Computed values

W3Mo5N8 (space group Cm) (+0.5% uniaxial strain along [001]) was studied in PET-OMat-S (machine-learned potential), where its volume equals 10.2 Å³/atom.
Within DFT (PBE), cubic perovskite barium manganese trioxide is found to have a volume of 12.1 Å³/atom. Experimentally, BaMnO3 (P63/mmc) has a volume of 13.54 Å³/atom (diffraction).
Within GFN1-xTB (tight binding), the aluminum indium arsenide Al3InAs4 (space group P-43m) is found to have a volume of 22.6 Å³/atom.
the potassium tantalum niobium oxide K2TaNbO6 (space group P4/mmm) (+2.4% axial strain in the [001] direction) was studied in PET-OMat-S (machine-learned potential), where its volume equals 13.4 Å³/atom.